Simulation summary

Calculations on Hf₂TcB₂ in P4/mbm with r²SCAN yield a bulk modulus K of 229 GPa.
With r²SCAN, we obtain for Ta₉Ir₈AuGa₂Ge₇ in Imm2 a density of 13.71 g/cm^3, a signed distance to the hull of all other phases (positive above) of 19 meV atom⁻¹ and a cohesive energy E_c of 6.73 eV atom⁻¹.
Calculations on CaWO₄ in Cmcm with r2SCAN0 yield a calculated smallest direct gap of 7.33 eV, a density of 5.42 g/cm^3 and a signed distance to the hull of all other phases (positive above) of 97 meV atom⁻¹. When CaWO4 (scheelite, I41/a) is measured, the density is 6.12 g/cm³ (X-ray density).
With r²SCAN, we obtain for ZnBe₂Te₃ in P6₃mc a formation enthalpy of -0.47 eV atom⁻¹.
Calculations on AcCd2Ga2 in I4/mmm with r²SCAN yield a magnetic moment per atom of 0.00 Bohr magnetons per atom.
Calculations on CsAlO₂ in Fd-3m with r²SCAN yield a formation enthalpy of -2.79 eV atom⁻¹.
Calculations on Ga₄GeSb₂Se in I-42m with r2SCAN+rVV10 yield a density of 5.39 g/cm^3, a signed distance to the hull of all other phases (positive above) of 27 meV atom⁻¹ and a cohesive energy E_c of 3.31 eV atom⁻¹.
With Boltzmann equation in r2SCAN, we obtain for ScAl(BO3)2 in R-3 (temperature: 300, grain: 20) an average κ_L at 300 K (BTE, r2SCAN) of 21.02 W/m·K, a r2SCAN BTE phonon thermal conductivity κ_ph in the direction of poorest heat conduction at 300 K of 19.28 W/m·K, a ratio of maximum to minimum directional lattice thermal conductivity at 300 K from the Boltzmann transport equation with the r2SCAN functional of 1.13, a r2SCAN BTE mode-averaged phonon linewidth normalized by frequency at 300 K of 0.84 %, a fractional contribution of intermode tunnelling to κ_ph at T = 300 K from the phonon Boltzmann equation in r2SCAN of 1.84 % and a r2SCAN orientationally averaged lattice thermal conductivity κ_lat for 20 nm grains at 300 K of 7.9 W/m·K.
Calculations on MgAl₂GeSe₂ in I-4m2 with r2SCAN+rVV10 yield a density of 3.50 g/cm^3, a signed distance to the hull of all other phases (positive above) of 40 meV atom⁻¹ and a cohesive energy E_c of 3.87 eV atom⁻¹.
With rev-vdW-DF2, we obtain for LaSnSe in P4/nmm a mean atomic volume of 28.1 Å3/atom.
With r2SCAN+U, we obtain for Nb₆V₃O₁₁ in R-3m a magnetic moment per atom of 0.00 Bohr magnetons per atom.
Calculations on Ag₅TlSe in P4/nmm with r2SCAN+rVV10 yield a signed distance to the hull of all other phases (positive above) of 19 meV atom⁻¹ and a N(E_F) of 0.20 per eV per atom.
With r2SCAN+rVV10, we obtain for CaBi₂Te₄ in R-3m a static dielectric constant κ of 36.6.
Calculations on MnInAsO6 in P312 with r2SCAN+U yield a bulk modulus K of 194 GPa.
Calculations on CuCl₂ in Pnma with r2SCAN+rVV10 yield a highest magnetic moment on any atom of 0.58 Bohr magnetons, a magnetisation μ_0M of 0.00 T and an energy gain of the FM state over the most stable alternative spin configuration of -3 meV per magnetic atom. Experimentally, CuCl2 (C2/m) has an ordered moment of 0.5 μB (for Cu, at 2 K, by neutron diffraction, on a powder).
Calculations on Ba4Hf3TaO12 in Im-3m with r²SCAN yield a density of 8.43 g/cm^3, a signed distance to the hull of all other phases (positive above) of 28 meV atom⁻¹, a cohesive energy E_c of 6.97 eV atom⁻¹ and a N(E_F) of 0.20 per eV per atom.
With Boltzmann equation in r2SCAN, we obtain for Na2LaAg(BO3)2 in P21/c (temperature: 300) an average κ_L at 300 K (BTE, r2SCAN) of 1.02 W/m·K, a r2SCAN BTE phonon thermal conductivity κ_ph in the direction of poorest heat conduction at 300 K of 0.86 W/m·K, a ratio of maximum to minimum directional lattice thermal conductivity at 300 K from the Boltzmann transport equation with the r2SCAN functional of 1.29, a mean phonon Γ/ω (r2SCAN, 300 K) of 5.0 % and a wave-like tunneling fraction of the lattice thermal conductivity at 300 K calculated with r2SCAN of 42 %.
Calculations on NaMgBSe₃ in Pnma with HSEsol yield a mean atomic volume of 24.2 Å3/atom.
Calculations on ordered Mg₀.₂₅Cd₀.₇₅Te₂ in R-3 (temperature: 900, bands: hse06, carriers: electrons, doping: 19) with r2SCAN's bands fitted to HSE06's (with spin-orbit coupling) yield an electronic band gap used (HSE06 hybrid functional, spin-orbit effects included) of 1.09 eV.
With r²SCAN, we obtain for Sc2Pt6Zn11 in R-3m an ω_max(Γ) without LO-TO splitting of 266 1/cm and a frequency of the lowest-lying optical mode of -19 1/cm.
With r²SCAN, we obtain for a (1 1 0)-oriented LiErHg₂ surface in Fm-3m an E_surf of 0.92 J m⁻².
With Meep, on r2SCAN, we obtain for Mo₂GeAs in P-6m2 a dense-line contrast of the mask of 93.5 % and a best focus (BF) difference between two pitches on the photomask of 5.6 nm.
Calculations on Ti4Cu2O in Fd-3m with r²SCAN yield a formation enthalpy of -0.97 eV atom⁻¹.
With r²SCAN, we obtain for Cs2NaCoPd3Te6 in R-3m a mean atomic volume of 30.3 Å3/atom.
With r2SCAN+rVV10, we obtain for ZrPo₃ in P2₁/m a formation enthalpy of -0.57 eV atom⁻¹.
With the learned potential PET-OMATPES, we obtain for Li₃UF₆ in P4/nmm a ΔE_MLIP (lowest alternative structure found minus the crystal, each at its MLIP-relaxed geometry) of 38 meV atom⁻¹.
With HSE06, we obtain for KZnAs in P-6m2 a calculated smallest direct gap of 1.25 eV.
Calculations on Ag₂ZnGeTe₄ in Pc with Boltzmann equation in r2SCAN+rVV10 yield a fractional contribution of intermode tunnelling to κ_ph at T = 300 K from the phonon Boltzmann equation in r2SCAN of 15.64 %, a ratio of maximum to minimum directional lattice thermal conductivity at 300 K from the Boltzmann transport equation with the r2SCAN functional of 1.32, a r2SCAN BTE phonon thermal conductivity κ_ph in the direction of poorest heat conduction at 300 K of 0.80 W/m·K, a r2SCAN BTE mode-averaged phonon linewidth normalized by frequency at 300 K of 4.03 % and an average κ_L at 300 K (BTE, r2SCAN) of 0.90 W/m·K.
Calculations on Th₆Ni₅Bi₈ in I-4 (temperature: 300) with HSE06 yield a c-axis κ_l at T = 300 K obtained by solving the BTE at the HSE06 level of 3.43 W/m·K.
Calculations on AgHgCdInS₄ in I-4 with r2SCAN+rVV10 yield a formation enthalpy of -0.52 eV atom⁻¹.
With r2SCAN+U, we obtain for Cd₂NiO₄ in C2/m a bulk modulus K of 142 GPa.
With r2SCAN+U, we obtain for Mg3Mn5O4(BO3)4 in P1 a bulk modulus K of 134 GPa.